| compound | symmetry | method | result | experimental value |
|---|---|---|---|---|
| In$_5$RhCe | P4/mmm | BLYP | volume 25.9 Å³/atom | - |
| CdYCsSe$_3$ | Cmcm | vdW-DF3-opt2 | volume 30.8 Å³/atom | volume 30.91 Å³/atom (153 K, diffraction) |
| CaI$_2$ | P-3m1 | r2SCAN | lattice constant a 4.515 Å; lattice constant c 7.248 Å | a = 4.49, c = 6.97 Å (CdI2 type (C6)) |
| AgTlTe$_2$ | I-4m2 | B3LYP | volume 32.5 Å³/atom | volume 29.23 Å³/atom (diffraction) |